According to DFT (PBEsol), MgCu2SnTe4 (magnesium copper tin telluride) [I-4, No. 82] (-1.5% uniaxial strain along [001]) has an average transverse strain of 0.592 %.
Measurements on unstrained LaGaO3 (R-3c) find a volume of 11.91 Å³/atom (diffraction). At the DFT (PBE) level, rhombohedral perovskite lanthanum gallate (+2.4% biaxial strain in the (0001) plane) shows a volume of 12.6 Å^3/atom.
At the DFT (PBEsol) level, Ge3 N8 Zr3 [R3, No. 146] shows a D_calc of 5.735 g/cm³, an average nearest-neighbour interatomic distance of 1.898 Å, a unit-cell edge length a of 9.412 Å, a lattice parameter c of 6.834 Å and an average Zr-site bond length (4 nearest neighbors) of 2.117 Å.
According to DFT-LDA, Ge1 Hf1 Si1 Ti1 [Pm, No. 6] (remark: doubtful: it includes the strain energy of another functional's geometry) has a formation energy of -0.55 eV atom⁻¹.
Measurements on S1 Se1 W1 (R3m) find an optical gap of 1.84 eV (film, 1 layer, photoluminescence band centre). At the RPBE level, S1 Se1 W1 [R3m, No. 160] shows a computed band gap of 1.00 eV.
According to DFT-LDA, C5 Ge3 Si7 Zr1 [Pm, No. 6] has a formation energy of 0.07 eV atom⁻¹.
At the LAK level, GePb2C2Sn [P3m1] shows a density of states within about 0.2 eV of the Fermi energy of 0.369 states/eV per atom.
At the SevenNet-l3i5 (machine-learned potential) level, Co2Ni3Si10 (cobalt nickel silicide) [R-3m, No. 166] shows an elastic stiffness constant C44 of 23.67 GPa.
According to r2SCAN meta-GGA, CaCuP (calcium copper phosphide) [P6_3/mmc, No. 194] has a density of states within about 0.2 eV of the Fermi energy of 0.099 states/eV per atom.
At the DFT (PBEsol) level, the Y-Nb-Co-Au compound YNbCoAu [Amm2, No. 38] (at 12 GPa) shows a computed band gap of 0.00 eV.
According to PET-OMat-S+D3(BJ) (machine-learned potential), HfPtSe4 (hafnium platinum selenide) [P2/m, No. 10] (+2% biaxial strain in the (100) plane) has a volume of 23.0 Å^3/atom.
At the MACE-MPA-0+D3(BJ) (machine-learned potential) level, Ca1 Hf1 O6 Sn1 Sr1 [F-43m, No. 216] shows a formation energy of -3.00 eV atom⁻¹.
At the SevenNet-l3i5 (machine-learned potential) level, Pr2TiCoO6 (praseodymium titanium cobalt oxide) [Fm-3m, No. 225] shows a lowest q = 0 optical phonon frequency ν_opt (minus sign if imaginary) of -262.1 cm-1.
According to r2SCAN meta-GGA, C2 N3 V2 W3 [Pm, No. 6] has a computed band gap of 0.00 eV.
At the DFT-LDA level, Ag1 F6 Si1 [P-1, No. 2] (remark: doubtful: it relaxed to a cell whose proportions differ from the given one's by over 8%) shows a volume of 10.8 Å^3/atom.
According to DFT (PBEsol), the Au-In-Al compound Au2In3Al [Cmmm, No. 65] has a volume of 21.9 Å^3/atom.
According to MACE-MPA-0 (machine-learned potential), InAlSe3 [R-3c] has a volume of 23.5 Å^3/atom.
At the r2SCAN meta-GGA level, InGaS3 (indium gallium sulfide) [C2/m, No. 12] (+0.5% biaxial strain in the (001) plane) shows a longest center-to-vertex distance in the In coordination polyhedron of 2.878 Å and a strain along the (001) plane normal of -0.277 %.
According to MACE-MPA-0 (machine-learned potential), WMoPdSi3 [Amm2] has a Hill-averaged shear modulus G_H of 75.59 GPa, an E_VRH of 202.9 GPa, a ν (Hill average) of 0.342, a polycrystalline P-wave velocity of 5.818 km s⁻¹, an isotropic aggregate V_S of 2.852 km s⁻¹ and a Θ_D (elastic) of 395.6 K.
According to PET-MAD-S 1.6 (machine-learned potential), rock-salt CaS [Fm-3m] (+1.5% biaxial strain in the (001) plane) has a strain energy E_s of 4.520 meV per atom and a half-trace of the in-plane stress tensor (compression negative) of 2.003 GPa.
According to DFT (PBEsol), MoCoSi4 (molybdenum cobalt silicide) [P4/mmm, No. 123] has a computed band gap of 0.00 eV.
According to PBE+U, Sr2HfZrO6 (strontium hafnium zirconium oxide) [I4/m, No. 87] has a volume of 14.1 Å^3/atom.
At the DFT (PBE) level, Ge7 Si4 Sn3 [R3m, No. 160] (-0.8% biaxial strain in the (0001) plane) shows a strain along the (0001) plane normal of 0.309 %.
At the PBE+D3(BJ) level, S1 Se1 Sn1 [P2_1/m, No. 11] (+1.6% biaxial strain in the (100) plane, other dimensions held) shows an average nearest-neighbour interatomic distance of 2.648 Å, a minimum first-shell distance around Sn of 2.604 Å and a longest center-to-vertex distance in the Sn coordination polyhedron of 2.736 Å.
According to r2SCAN meta-GGA, BaTe3 [P-421m] has a lowest q = 0 optical phonon frequency ν_opt (minus sign if imaginary) of 40.54 cm-1.
At the WC level, the Co-Pt-Ni compound CoPtNi6 [P4/mmm, No. 123] shows a net magnetic moment μ of 0.77 μB per atom.
At the PET-MAD-S 1.6 (machine-learned potential) level, Al2 As1 P1 [R3m, No. 160] (-0.5% biaxial strain in the (0001) plane) shows a volume of 21.5 Å^3/atom.
Measurements on Si0.5Ge0.5 (diamond-type random alloy, Fd-3m) find a highest zone-centre phonon of 490 cm⁻¹ (film, 300 K, Raman scattering). At the PET-OMAD-S (machine-learned potential) level, wurtzite SiGe [P6_3mc, No. 186] (-1.2% uniaxial strain along [11-20]) (remark: without LO-TO splitting) shows a highest phonon wavenumber at q = 0 (without LO–TO splitting) of 403 cm-1.
When ZrSiO4 (zircon, tetragonal, I41/amd) is measured, the highest zone-centre phonon is 1008 cm⁻¹ (Raman spectroscopy). According to DFT (PBEsol), zirconium silicate (ZrSiO4) [P2_12_12, No. 18] (remark: without LO-TO splitting) has a highest phonon wavenumber at q = 0 (without LO–TO splitting) of 801 cm-1.
At the revTPSS level, Ag2MnSnS4 (silver manganese tin sulfide) [I-42m, No. 121] (+2% biaxial strain in the (001) plane) shows a net magnetic moment μ of 0.62 μB per atom.
At the DFT (PBE) level, a 2D sheet of TiSn2Se6 (titanium tin selenide) (+3% uniaxial strain along a shortest lattice vector, other dimensions held) shows a strain energy E_s of 2.807 meV per atom and a uniaxial stress as force per unit width (positive for tension) of 1.030 N/m.
According to DFT (PBE), GaAlO3 (gallium aluminum oxide) [R3c, No. 161] (-1.6% biaxial strain in the (0001) plane) has a unit-cell edge length a of 4.858 Å, a lattice parameter c of 13.47 Å, a D_calc of 5.238 g/cm³, an average nearest-neighbour interatomic distance of 1.883 Å, a minimum first-shell distance around Ga of 1.920 Å and a longest center-to-vertex distance in the Ga coordination polyhedron of 2.102 Å.